tetragonal ZrInSe (space group P4/nmm, No. 129) / SCAN+rVV10 / volume: 21.5 Å³ per atom
tetragonal LaNbO4 (space group I41/a, No. 88), (001) plane strained biaxially by +1.6% / WC / volume: 14.1 Å³ per atom [lab value: unstrained LaNbO4 (C2/c): volume = 13.95 Å³/atom (diffraction)]
rhombohedral Zr2WC2 (space group R3m, No. 160) / DFT-PBEsol / volume: 13.6 Å³ per atom
trigonal TaNbCN (space group P-3m1, No. 164) / GAM / volume: 11.2 Å³ per atom